BaSrHg2Sb2 [P-3m1], at 6 GPa by HSE06 hybrid DFT → theoretical band-gap energy 0.0 eV
3R-copper aluminum oxide, -1% uniaxial strain along [0001] by PET-MAD-S 1.6 (machine-learned potential) → mean atomic volume 10 Å³/atom [lab value: unstrained CuAlO2 (R-3m): volume 10.04 Å³/atom (diffraction)]
Sr2Pd3CuBi4 [P-4m2], -2.4% uniaxial strain along [100], other dimensions held by MACE-MPA-0 (machine-learned potential) → total energy per atom referenced to zero strain 3.562 meV/atom, uniaxial stress (tension positive) -1.872 GPa
Sn3S5Se [P3m1] by rev-vdW-DF2 → E_f -0.2 eV per atom
A-type yttrium oxide [P-3m1], -2% uniaxial strain along [11-20] by r2SCAN meta-GGA → mean atomic volume 14 Å³/atom [lab value: unstrained Y2O3 (Ia-3): volume 14.90 Å³/atom (295 K, diffraction)]
thoreaulite (Ta2SnO6) by HSE06 hybrid DFT → theoretical band-gap energy 3.1 eV
BeGa2Te4 [I-4], +1% biaxial strain in the (001) plane by r2SCAN meta-GGA → mean atomic volume 29 Å³/atom
Na3Mn2BiO6 [C2] by r2SCAN meta-GGA → magnetic moment per atom 0.0 μB per atom